First-principles data

monoclinic Gd3CrS6 in C2/m
functional: PBE
maximum on-site magnetic moment: 6.90 μ_B
magnetization: 0.00 T
magnetic energy difference ΔE = E_other − EFM (lowest-energy other order): -7 meV per magnetic atom

Y2Mo2O7 pyrochlore
functional: HSE06
maximum on-site magnetic moment: 1.10 μ_B
magnetization: 0.35 T
magnetic energy difference ΔE = E_other − EFM (lowest-energy other order): 4 meV per magnetic atom

trigonal Mn3NiZnIn in P3m1
functional: r2SCAN
maximum on-site magnetic moment: 3.90 μ_B
magnetization: 1.61 T
abs(P(EF)): 25 %
magnetic energy difference ΔE = E_other − EFM (lowest-energy other order): 22 meV per magnetic atom

orthorhombic EuPdSn in Pnma
functional: r2SCAN
maximum on-site magnetic moment: 6.78 μ_B
magnetization: 0.00 T
abs(P(EF)): 0.0 %
magnetic energy difference ΔE = E_other − EFM (lowest-energy other order): -6 meV per magnetic atom

rhombohedral Al3VO6 in R-3
functional: PBE
maximum on-site magnetic moment: 1.35 μ_B
magnetization: 0.00 T
magnetic energy difference ΔE = E_other − EFM (lowest-energy other order): -79 meV per magnetic atom

hexagonal Fe(OH)3 (ferric hydroxide) in P63
functional: r²SCAN+rVV10
maximum on-site magnetic moment: 3.91 μ_B
magnetization: 0.00 T
magnetic energy difference ΔE = E_other − EFM (lowest-energy other order): -205 meV per magnetic atom

trigonal NaAgMoF6 in P-31c
functional: r²SCAN+U
remark: the magnetic order is undecided
maximum on-site magnetic moment: 1.13 μ_B
magnetization: 0.18 T
magnetic energy difference ΔE = E_other − EFM (lowest-energy other order): 0.0 meV per magnetic atom

monoclinic CaCo4O8 in C2/m
functional: r²SCAN+U
remark: the magnetic order is undecided
maximum on-site magnetic moment: 1.02 μ_B
magnetization: 0.00 T
magnetic energy difference ΔE = E_other − EFM (lowest-energy other order): -20 meV per magnetic atom

hexagonal Co2Mn3O8 in P63mc
functional: r²SCAN+U
maximum on-site magnetic moment: 2.59 μ_B
magnetization: 0.26 T
magnetic energy difference ΔE = E_other − EFM (lowest-energy other order): -36 meV per magnetic atom

rhombohedral NiMnSb2O6 in R3
functional: PBE
maximum on-site magnetic moment: 2.29 μ_B
magnetization: 0.10 T
magnetic energy difference ΔE = E_other − EFM (lowest-energy other order): -26 meV per magnetic atom

tetragonal Mn5ZrSi8O24 in P4/nbm
functional: r²SCAN+U
remark: the magnetic order is undecided
maximum on-site magnetic moment: 4.42 μ_B
magnetization: 0.66 T

tetragonal Cu2FeTiS4 in P-4m2
functional: r2SCAN
maximum on-site magnetic moment: 3.37 μ_B
magnetization: 0.00 T
abs(P(EF)): 0.0 %
magnetic energy difference ΔE = E_other − EFM (lowest-energy other order): -126.1 meV per magnetic atom

Mn2ScSbO6 double perovskite
functional: r²SCAN+rVV10
maximum on-site magnetic moment: 4.13 μ_B
magnetization: 0.00 T
magnetic energy difference ΔE = E_other − EFM (lowest-energy other order): -25 meV per magnetic atom
experimental value: Mn2ScSbO6 (R3): ordered moment 4.62 μB (for Mn, 4 K, neutron powder diffraction)

rhombohedral Na4Ni3MnO8 in R-3m
functional: PBE+U
maximum on-site magnetic moment: 2.85 μ_B
magnetization: 0.48 T
abs(P(EF)): 100 %
magnetic energy difference ΔE = E_other − EFM (lowest-energy other order): 4 meV per magnetic atom

rhombohedral LaCuTc2O6 in R32
functional: r²SCAN+rVV10
maximum on-site magnetic moment: 1.42 μ_B
magnetization: 0.00 T

CrAs2O7 in P-1
functional: r2SCAN
maximum on-site magnetic moment: 1.69 μ_B
magnetization: 0.17 T
magnetic energy difference ΔE = E_other − EFM (lowest-energy other order): 2 meV per magnetic atom